Q: What does DFT (LDA) give for hexagonal W2Ti in P6_3/mmc?
A: The cell volume per atom is 16.5 Å³/atom.

Task: estimate the DFT-PBEsol result for orthorhombic Ga2InScO6 in Imm2.
Answer: cell volume per atom 11.3 Å³/atom

Q: What does PET-MAD-S 1.6 (machine-learned potential) give for tetragonal Pd3V2 in I4/mmm (-1.5% uniaxial strain along [110])?
A: The cell volume per atom is 14.1 Å³/atom.

Task: estimate the DFT-r2SCAN result for TiSi2-type Al2Ru (-1% biaxial strain in the (001) plane).
Answer: cell volume per atom 13.5 Å³/atom

Task: estimate the DFT-PBEsol result for rutile tungsten dioxide in P4_2/mnm (-1% biaxial strain in the (100) plane).
Answer: cell volume per atom 10.8 Å³/atom
As measured, unstrained WO2 (P21/c) has a volume of 11.09 Å³/atom (diffraction).

Task: estimate the DFT-HSE06 result for AgC2N3 in Pnma (at 4 GPa).
Answer: cell volume per atom 13.1 Å³/atom
In experiments on AgC2N3 (Pnma) at ambient pressure, the volume is 14.53 Å³/atom (diffraction).

Q: What does DFT-PBEsol give for cubic InRu2Nb in Fm-3m?
A: The cell volume per atom is 15.7 Å³/atom.

Task: estimate the rev-vdW-DF2 result for monoclinic ordered GeSb2Se0.5Te3.5 in Pm.
Answer: cell volume per atom 30.6 Å³/atom